Compound	Symmetry	Method	Remark	Result	lab value
FeTe2O5Br	P21/c	B3LYP	-	volume 18 Å³ per atom	volume 16.67 Å³/atom (291 K, diffraction)
alpha-Na2B4O7	P-1	PBE0	-	calculated least direct gap 7.19 eV	-
orthorhombic SiSe2	Ibam	revPBE+D3	-	energy of formation -0.4 eV per atom	formation enthalpy -180 kJ/mol (298 K, thermochemical tables)
bcc Na	-	PBE0	-	volume 38 Å³ per atom	volume 39.49 Å³/atom (293 K, diffraction)
Cs3Bi2Br9	P-3m1	HSE	-	volume 41 Å³ per atom	volume 38.79 Å³/atom (diffraction)
honeycomb IrNa₂O₃	-	vdW-DF2	-	spin moment of Ir 0.47 μB	ordered moment 0.22 μB (for Ir, zigzag order, neutron diffraction)
inverse spinel Fe₂NiO₄	Imma	GGA-PBEsol	without LO-TO splitting	top optical phonon 622 cm⁻¹	Fe2NiO4 (inverse spinel, Fd-3m): highest zone-centre phonon 704 cm⁻¹ (single crystal, 300 K, polarized Raman spectroscopy)
nickel boride (Ni₄B₃)	Pnma	LAK	-	lattice constant a 12.014 Å; lattice constant b 2.993 Å; lattice constant c 6.625 Å	a = 11.954, b = 2.982, c = 6.568 Å (diffraction, on the paper's own axes)
spinel N₄Sn₃	Fd3̄m	HSEsol	-	lattice constant a 8.944 Å	a = 9.037 Å (γ, spinel)
strontium yttrium tantalum oxide (Sr₂YTaO₆)	P2₁/c	GGA-PBEsol	-	electronic permittivity 4.42	-
coloradoite (HgTe)	-	AM05	-	energy of formation -0.2 eV per atom	formation enthalpy -33.9 kJ/mol (298 K)
Eu	Im3̄m	vdW-DF-cx	-	spin moment of Eu 7.03 μB	Eu (phase not stated): ordered moment 5.9 μB (for Eu, 4.2 K, neutron diffraction)